Calculated properties

r2SCAN+U predicts that Cs8Mn3F16 (cesium manganese fluoride) (P4/mmm) has a volume per atom of 21.2 Å³ per atom.

vdW-DF3-opt2 gives lithium thiogallate (LiGaS2) (P-4m2) a volume per atom of 19.7 Å³ per atom. Measurements on LiGaS2 (Pna21) find a volume of 19.90 Å³/atom (diffraction).

r²SCAN predicts that Si5O7(BO3)2 (P-6) has a volume per atom of 19.0 Å³ per atom.

r²SCAN gives ZrMoBe4 intermetallic (F-43m) a volume per atom of 11.8 Å³ per atom.

r²SCAN gives Sr8Fe2As2O7 (R-3m) a volume per atom of 18.0 Å³ per atom.

r²SCAN gives Ca2Rh3B (R-3m) a volume per atom of 15.6 Å³ per atom.

r²SCAN predicts that CsVTeO6 (Imma) has a volume per atom of 14.0 Å³ per atom.

r²SCAN gives EuNbVB6 (europium niobium vanadium boride) (P6mm) a volume per atom of 9.7 Å³ per atom.